First-principles data

Compound, Symmetry, System, Functional, Remark, Cell volume per atom [Å³ per atom], experiment
Ag2 S1 Sn1 Te2, "Cmc2_1, no. 36", -, optPBE-vdW, -, 31.4, -
PdPt2Sb2, R-3m, -, HISS, -, 19.6, -
Zr2HfGeO8, I-4, -, r²SCAN, -, 10.9, -
CuSnF6, P-1, -, HSE06, -, 14.4, volume 13.44 Å³/atom (diffraction)
BeTe, P42/mnm, +1% uniaxial strain along [110], r2SCAN+D4, -, 23.6, -
O7 Ti2 Tl2, "C2/m, no. 12", -, r²SCAN, -, 14.6, -
half-Heusler HfPdSn, -, at 1.5 GPa, BEEF-vdW, -, 21.4, HfPdSn (F-43m) at ambient pressure: volume 20.83 Å³/atom (diffraction)
Al3 Rh2 Ta1, "P4/mmm, no. 123", -, PBEsol, -, 14.2, -
Cr1 Mg1 O2, "P4/mmm, no. 123", -, SOGGA, not the ground state, 9.6, -
Cd3 Ga1 In2 P3 Se3, "Cm, no. 8", at 3 GPa, LDA, -, 24.1, -
B2 N1 P1, "P-4m2, no. 115", -, GFN1-xTB (tight binding), -, 8.9, -
MgAlIn2, I-4m2, -1.5% biaxial strain in the (001) plane, HSE06, -, 21.9, -
As4 Nb1 S4 Ta3, "Pm, no. 6", -, HSE03, -, 17.7, -
As2 B1 Rb3, "C2/c, no. 15", at 1.5 GPa, PBEsol, -, 31.1, As2 B1 Rb3 (C2/c) at ambient pressure: volume 34.62 Å³/atom (diffraction)
Sc4HfTiIn6, I4/mmm, +2.25% biaxial strain in the (001) plane, PBEsol, -, 21.3, -
Fe6AlGaSi4, I4/mmm, +3% uniaxial strain along [001], PBEsol, -, 10.7, -
L10 FePt, -, uniaxially strained by +1% along [100], HSE12s, -, 14.8, unstrained FePt (P4/mmm): volume 13.80 Å³/atom (diffraction)
wurtzite MgSe, P63mc, +1.5% uniaxial strain along [1-100], r²SCAN, -, 26.3, -
Ir3 Li3 Si2 Sn1 Ti3, "Imm2, no. 44", -, rev-vdW-DF2, -, 14.0, -
Cs2 F5 Mo1, "P4/mmm, no. 123", (001) in-plane biaxial strain of -1.5%, PET-OMat-S (machine-learned potential), not the ground state, 24.0, -
Ga3BP3Sb, Amm2, -, r2SCAN+D3(BJ), -, 19.5, -
TaS2, R-3m, -, rVV10, -, 20.3, TaS2 (Fmm2): volume 35.06 Å³/atom (diffraction)
Heusler ScCo2Sn, -, (001) in-plane biaxial strain of -1.5%, PBEsol, -, 14.1, unstrained ScCo2Sn (Fm-3m): volume 14.81 Å³/atom (diffraction)
pyrite-type PtN2, -, -, r²SCAN, -, 9.3, -